DFT results

Rb3LuBr5Cl [P1] was studied in PBEsol, where its atomic volume equals 38 Å³ per atom.
Within LDA, C2BrNO [P-1] is found to have an atomic volume of 17 Å³ per atom.
Within r2SCAN, MgSc2In3 [P2/m] is found to have an atomic volume of 22 Å³ per atom.
trigonal KInMo2O8 [P-3m1] was studied in r2SCAN, where its atomic volume equals 18 Å³ per atom. In the lab, KInMo2O8 (Pnma) shows a volume of 15.81 Å³/atom (diffraction).
Within HSE06, tetragonal SrTe3 [P4/mbm] (remark: doubtful: the cell's symmetry or starting geometry may have kept it from a lower structure) is found to have an atomic volume of 32 Å³ per atom.
Within rVV10, α-SnO (-3% [110] uniaxial strain) is found to have an atomic volume of 18 Å³ per atom. As measured, unstrained SnO (P4/nmm) has a volume of 18.13 Å³/atom (296 K, diffraction).
TiCu5 [Cmmm] was studied in PBEsol, where its atomic volume equals 12 Å³ per atom.
Within PET-OMat-S (machine-learned potential), rhombohedral Ba2BiNbO6 [R-3] ((0001) in-plane biaxial strain of +1%) is found to have an atomic volume of 17 Å³ per atom.
monoclinic Y6C3Se2S [C2/m] (at 1.5 GPa) was studied in r2SCAN+SOC, where its atomic volume equals 20 Å³ per atom.
Mg2ZnO3 [Immm] was studied in PBEsol, where its atomic volume equals 9 Å³ per atom.
Within SCAN+rVV10, tetragonal LuNi2B2C [I4/mmm] (+1% [001] uniaxial strain) is found to have an atomic volume of 10 Å³ per atom.
rhombohedral RbBrF6 [R-3m] ((10-10) in-plane biaxial strain of -1.5%) was studied in r2SCAN+D3(BJ)-ATM, where its atomic volume equals 16 Å³ per atom.